Experiment gives WSi2 (I4/mmm) a highest zone-centre phonon of 450 cm⁻¹ (film, Raman scattering). According to r²SCAN, hexagonal WSi2 (space group P6222) (+1% uniaxial strain along [1-100], other dimensions held) (remark: without LO-TO splitting) has a maximum zone-center phonon frequency (no LO-TO splitting) of 419 cm-1. Experiment gives CO2 (alpha-CO2 (cubic), Pa-3) a highest zone-centre phonon of 2344 cm⁻¹ (film, 65 K, infrared transmission spectroscopy). At the rVV10 level, carbon dioxide (space group R-3c) (at a pressure of 3 GPa) (remark: without LO-TO splitting) shows a maximum zone-center phonon frequency (no LO-TO splitting) of 2330 cm-1. At the r²SCAN level, Mg3Zn3SnO8 (space group C2/m) (remark: without LO-TO splitting) shows a maximum zone-center phonon frequency (no LO-TO splitting) of 622 cm-1. At the GGA-PBEsol level, HfTiC (space group Fmmm) (remark: without LO-TO splitting) shows a maximum zone-center phonon frequency (no LO-TO splitting) of 534 cm-1. At the GGA-PBEsol level, Ba2SbH (space group P4/nmm) (remark: without LO-TO splitting) shows a maximum zone-center phonon frequency (no LO-TO splitting) of 829 cm-1. According to PET-OMat-S+D3(BJ) (machine-learned potential), KNa2Au3SbAs (space group R3m) (remark: without LO-TO splitting) has a maximum zone-center phonon frequency (no LO-TO splitting) of 223 cm-1. At the CHGNet 0.3.0 (machine-learned potential) level, TaW5 (space group Cmmm) (remark: without LO-TO splitting) shows a maximum zone-center phonon frequency (no LO-TO splitting) of 124 cm-1. At the r²SCAN level, MgTi2O4 (space group Fd-3m) ((110) biaxial strain, ε = +3%) (remark: without LO-TO splitting) shows a maximum zone-center phonon frequency (no LO-TO splitting) of 625 cm-1. According to PET-OMat-S (machine-learned potential), Hg6S3SeTe2 (space group C2/m) (remark: without LO-TO splitting) has a maximum zone-center phonon frequency (no LO-TO splitting) of 206 cm-1. According to AM05, Ca2SbBr (space group P4/mmm) (remark: without LO-TO splitting) has a maximum zone-center phonon frequency (no LO-TO splitting) of 197 cm-1. At the PET-OMat-S (machine-learned potential) level, NbMnRuIr (space group F-43m) ((111) biaxial strain, ε = +1%) (remark: without LO-TO splitting) shows a maximum zone-center phonon frequency (no LO-TO splitting) of 218 cm-1. At the GGA-PBEsol level, WV3N4 (space group P3m1) (remark: without LO-TO splitting) shows a maximum zone-center phonon frequency (no LO-TO splitting) of 766 cm-1. According to r²SCAN, KClF6 (space group R-3) (+2.25% [11-20] uniaxial strain, lateral dimensions fixed) (remark: without LO-TO splitting) has a maximum zone-center phonon frequency (no LO-TO splitting) of 574 cm-1. At the r²SCAN level, Mg2Zn2S3Te (space group R3m) ((0001) biaxial strain, ε = +1.5%) (remark: without LO-TO splitting) shows a maximum zone-center phonon frequency (no LO-TO splitting) of 391 cm-1. Experiment gives BP (F-43m) a highest zone-centre phonon of 794 cm⁻¹ (zinc blende, 300 K, Raman scattering). At the r²SCAN level, cubic boron phosphide (remark: without LO-TO splitting) shows a maximum zone-center phonon frequency (no LO-TO splitting) of 820 cm-1. At the GGA-PBEsol level, VNiIrPt (space group Pmmm) (remark: without LO-TO splitting) shows a maximum zone-center phonon frequency (no LO-TO splitting) of 238 cm-1. At the PET-OMat-S (machine-learned potential) level, Rb2LiBi (space group Cmcm) ((001) biaxial strain, ε = -1%) (remark: without LO-TO splitting) shows a maximum zone-center phonon frequency (no LO-TO splitting) of 396 cm-1. According to PET-OMat-S (machine-learned potential), TaPd (space group P4/nmm) ((001) biaxial strain, ε = -3%) (remark: without LO-TO splitting) has a maximum zone-center phonon frequency (no LO-TO splitting) of 207 cm-1. According to r²SCAN, HgZnO2 (space group C222) (remark: without LO-TO splitting) has a maximum zone-center phonon frequency (no LO-TO splitting) of 522 cm-1. At the vdW-DF2 level, SrSnTeO6 (space group P312) (remark: without LO-TO splitting) shows a maximum zone-center phonon frequency (no LO-TO splitting) of 600 cm-1. According to GGA-PBEsol, BaMg4GeSi2 (space group P4/mmm) (remark: without LO-TO splitting) has a maximum zone-center phonon frequency (no LO-TO splitting) of 393 cm-1. According to HSE, YCo2Ge2 (space group I4/mmm) (remark: without LO-TO splitting) has a maximum zone-center phonon frequency (no LO-TO splitting) of 318 cm-1. At the GGA-PBEsol level, ZnAl2GeN4 (space group Pm) (remark: without LO-TO splitting) shows a maximum zone-center phonon frequency (no LO-TO splitting) of 798 cm-1. According to HSE, In4AlPAs4 (space group R3m) (-3% [11-20] uniaxial strain, lateral dimensions fixed) (remark: without LO-TO splitting) has a maximum zone-center phonon frequency (no LO-TO splitting) of 374 cm-1.